First-principles data

| compound | symmetry | experimental value | theory | formation energy [eV/atom] |
|---|---|---|---|---|
| ilmenite-type LiNbO3 | - | LiNbO3 (R3c): formation enthalpy = -2.774 eV/atom | HSE06 | -2.6 |
| LiTaO3 | P2_1/c | LiTaO3 (rhombohedral, R3c): formation enthalpy = -1416 kJ/mol (powder, 298 K, oxide melt solution calorimetry with thermochemical cycle) | r²SCAN | -2.9 |